First-principles data

Within GGA-PBEsol, rhombohedral BiRuTi2O6 (R3) is found to have an energy of formation of -2.00 eV per atom.
moschelite (mercurous iodide) was studied in r2SCAN+D3(BJ), where its lattice constant a equals 4.939 Å, its lattice constant c equals 11.77 Å, its density equals 7.576 g/cm³, its mean distance to the nearest neighbour equals 2.697 Å, its shortest distance from Hg to its first shell of neighbours equals 2.626 Å and its longest distance from Hg to its first shell of neighbours equals 2.767 Å. Measurements on it find a = 4.933, c = 11.633 Å (D3_1 type) and a density of 7.7 g/cm³ (tetragonal, X-ray density).
Within GGA-PBEsol, Ti4MoN5 (C2/m) (-3% biaxial strain in the (001) plane) is found to have a volume of 9.0 Å³ per atom.
Within GGA-PBEsol, monoclinic K2O6IBr (Cm) (remark: doubtful) is found to have an energy of formation of -0.93 eV per atom.
Within GGA-PBE, tetragonal Pb3SnSe4 (P4/mmm) (uniaxial [110] strain of +1.6%) is found to have a mean transverse strain of -0.083 %.
cubic KAgSiF6 (F-43m) was studied in GGA-PBEsol, where its mean electron mass equals 0.61 electron masses.
cubic Ag2Y (Fd-3m) was studied in LDA, where its volume equals 19.8 Å³ per atom.
tetragonal PbCaNb2O6 (P4/mmm) was studied in GGA-PBE (remark: doubtful: it includes the strain energy of another functional's geometry), where its energy of formation equals -2.34 eV per atom.
Within GGA-PBE, 2H-gallium arsenide (+3.6% [11-20] uniaxial strain, lateral dimensions fixed) (remark: without LO-TO splitting) is found to have a top optical phonon of 249 cm⁻¹. Experimentally, GaAs (P63mc) has a highest zone-centre phonon of 267 cm⁻¹ (nanostructure, Raman scattering at room temperature).
monoclinic WTeMo2O12 (Cm) (-1.5% biaxial strain in (001), no Poisson relaxation) was studied in optB88-vdW (remark: doubtful), where its hole mass (harmonic mean over directions) equals 1.565 m_e.
trigonal Ta2Si3C5 (P3m1) (uniaxial [0001] strain of +0.75%) was studied in GGA-PBE, where its volume equals 12.1 Å³ per atom.
Within revPBE+D3(BJ), 2H-aluminum phosphide (+2% biaxial strain in (0001), no Poisson relaxation) is found to have an energy relative to the unstrained cell of 10.58 meV/atom and a mean in-plane stress, positive in tension of 4.154 GPa.
Within vdW-DF2, tetragonal Fe2Ni3Zn (P4/mmm) is found to have a net moment of 1.09 μB per atom.
orthorhombic Y2PBrCl2 (Pmmm) was studied in rSCAN, where its density of states within about 0.2 eV of the Fermi level equals 0.197 states/eV per atom.
Within PBE0, monoclinic Zn6GaAl3O12 (Cm) (uniaxial [001] strain of -1%) is found to have a theoretical smallest direct gap of 3.909 eV.
rhombohedral Sc2AlGaO6 (R3) (biaxially strained by +2.4% in the (0001) plane) was studied in GGA-PBEsol, where its volume equals 10.5 Å³ per atom.